Calculated properties

Q: What does DFT-LDA give for BaPt4Cd in F-43m (+2% biaxial strain in the (001) plane) (remark: without LO-TO splitting)?
A: The highest Γ-point phonon frequency is 210 cm^-1.

Q: What does DFT (PBEsol) give for AuCd-type IrMo ((001) plane strained biaxially by +2%)?
A: The lattice constant a is 4.497 angstrom, the lattice parameter b is 2.800 angstrom, the lattice constant c is 4.739 angstrom, the density is 16.04 g/cm³, the mean nearest-neighbor separation is 2.739 angstrom and the minimum first-shell coordination distance d_min of Ir is 2.739 angstrom.
In the lab, IrMo (Pmma) shows a = 4.429, b = 2.752, c = 4.804 Å (polycrystal, X-ray powder diffraction, on the paper's own axes).